DFT results

With SevenNet-0 (machine-learned potential), we obtain for Cu2CdO4 (space group I41/a) a θD from the mean sound velocity of 363.9 K. With DFT-PBEsol, we obtain for Fe₃TeO₆ (space group R3) a mean atomic volume of 10.9 Å³ per atom. Calculations on intermetallic HfNiPb₅ (space group P4/mmm) with DFT-PBE yield a mean atomic volume of 26.1 Å³ per atom. Calculations on ZrTiBr₃Cl₃ (space group P31m) (+1% (0001) biaxial strain) with vdW-DF-C09 yield a magnetic moment of 0.04 μB per atom. With DFT-r2SCAN, we obtain for mercury oxide (Hg₂O) (space group Pn3̄m) (with the lattice vectors of Ag₂O) a DOS within ~0.2 eV of EF of 0.375 states/eV per atom. With DFT (LDA), we obtain for Zn8S7Se (space group P3m1) a mean atomic volume of 19.1 Å³ per atom. Calculations on L11 CuPt (space group R3̄m) (with the lattice vectors of NiPt) with DFT-r2SCAN yield an average electron speed at the Fermi level of 8.401 10⁵ m/s. With PW91+U, we obtain for SrFeCO₂ (space group P4/mmm) (-4.5% [001] uniaxial strain) a mean atomic volume of 12.1 Å³ per atom. Calculations on ordered GaP₀.₆As₀.₄ (space group R3m) with GFN1-xTB (tight binding) yield a mean atomic volume of 23.0 Å³ per atom. With DFT (LDA), we obtain for calcium oxide (CaO₂) (space group I4/mmm) a mean high-frequency relative permittivity of 3.511, a zero-frequency electronic refractive index (directional average) of 1.874 and a ne − no of 0.046. When it is measured, the refractive index is 1.895 (tetragonal, at 589 nm). Calculations on barium zirconium titanium oxide (Ba₂ZrTiO₆) (space group P4/mmm) with PW91 yield a computed band gap Eg of 1.79 eV. In the lab, Ba2ZrTiO6 (alloy, Pm-3m) shows a band gap of 3.3 eV (diffuse reflectance). Calculations on CaBe₂CS (space group P3m1) with DFT-PBE (remark: without LO-TO splitting) yield a maximum zone-center phonon frequency (no LO-TO splitting) of 840 cm^-1. Calculations on ordered Mg₀.₂₅Zn₀.₇₅O (space group R3m) (-3% [11̄00] uniaxial strain, lateral dimensions fixed) with rigid-ion Morse (force field) yield an energy relative to the unstrained structure of 7.207 meV per atom and an applied uniaxial stress (σ > 0 for tension) of -6.599 GPa. Calculations on TiWAgCu2 (space group I4mm) with MACE-MPA-0 (machine-learned potential) yield a formation energy per atom of 0.22 eV/atom. Calculations on intermetallic ScHfCu₂ (space group P4/mmm) (+1% [100] uniaxial strain) with MACE-MPA-0 (machine-learned potential) (remark: without LO-TO splitting) yield a maximum zone-center phonon frequency (no LO-TO splitting) of 162 cm^-1. With PET-MAD-S 1.6 (machine-learned potential), we obtain for BaPd2PGe (space group P4mm) a formation energy per atom of -0.78 eV/atom. Calculations on cobalt palladium silicide (CoPdSi₄) (space group I4₁/amd) with DFT-PBEsol yield a ρ_calc of 5.493 g cm⁻³, a mean distance to the closest neighbouring atom of 2.341 Å, an a-axis length of 5.612 Å, a c-axis lattice parameter of 10.66 Å and an average distance from the Pd site to its 8 nearest neighbors of 2.470 Å. With DFT-PBEsol, we obtain for scandium lead tantalum oxide (ScPb₂TaO₆) (space group Pmm2) (+1% (001) biaxial strain) an energy relative to the unstrained structure of 1.937 meV per atom and a mean in-plane stress σ∥ (positive = tensile) of 2.478 GPa. Calculations on a freestanding sheet of MoSSe (+2% in-plane biaxial strain) with DFT-PBEsol yield an average electron effective mass of 0.44 m0. Calculations on a sheet of Ge2SSe (+1.2% biaxial strain in its plane) with HSE06@PBE yield an electron affinity of 3.19 eV. Calculations on magnesium indium aluminum oxide (MgInAlO₄) (space group Imma) (-1.5% (001) biaxial strain) with DFT-PBEsol yield a harmonic mean of the directional hole effective masses of 1.467 m0, an energy relative to the unstrained structure of 3.624 meV per atom and a mean in-plane stress σ∥ (positive = tensile) of -3.311 GPa. With DFT-PBEsol, we obtain for InAl₃Sb₂As₂ (space group Amm2) (with the lattice vectors of GaAl₃Sb₂As₂) a bulk modulus B0 of 72 GPa. Calculations on hafnium oxide (HfO₂) (space group C2/m) with PBEsol+U yield a computed band gap Eg of 4.81 eV. When HfO2 (phase not stated) is measured, the band gap is 5.6 eV. With PBE+D3, we obtain for Ga2SeS (space group P63mc) (-2% uniaxial strain along [1-100]) a harmonic mean of the directional hole effective masses of 0.326 m0, an energy relative to the unstrained structure of 2.595 meV per atom and an applied uniaxial stress (σ > 0 for tension) of -1.730 GPa. Calculations on thallium copper tantalum sulfide (TlCu₂TaS₄) (space group Ama2) (ε_biax = +2.4% in the (001) plane, all other strains zero) with DFT-PBEsol (remark: doubtful) yield a harmonic mean of the directional hole effective masses of 1.180 m0. Calculations on magnesium cadmium zinc oxide (MgCdZn₂O₄) (space group Pm) with DFT-PBEsol yield a mean atomic volume of 12.9 Å³ per atom. Calculations on Ga₄N₂PAs (space group Imm2) with PBE+D3(BJ) yield a mean atomic volume of 20.0 Å³ per atom. With DFT-r2SCAN, we obtain for ThCr2Si2-type LaCo2Si2 (space group I4/mmm) a DOS within ~0.2 eV of EF of 0.576 states/eV per atom. With DFT-r2SCAN, we obtain for lutetium titanium oxide (Lu₄Ti₃O₁₂) (space group R3̄) (at p = 4 GPa) an a-axis length of 5.360 Å, a c-axis lattice parameter of 24.93 Å, a ρ_calc of 8.318 g cm⁻³, a mean distance to the closest neighbouring atom of 1.981 Å, a distance from oxygen to the closest atom in its first coordination shell of 1.909 Å and a d_max from O to its first coordination shell of 2.197 Å. Calculations on wurtzite LiCl ([0001], [112̄0] shear strain component = +3%) with PET-MAD-S 1.6 (machine-learned potential) yield an energy relative to the unstrained structure of 0.478 meV per atom and a shear stress of 0.241 GPa. With WC, we obtain for GeNi₂O₄ (space group Fd3̄m) a computed band gap Eg of 0.65 eV. With PBE+D3(BJ), we obtain for R-Nb2O5 (space group C2/m) a d_min(Nb–any atom) of 1.909 Å.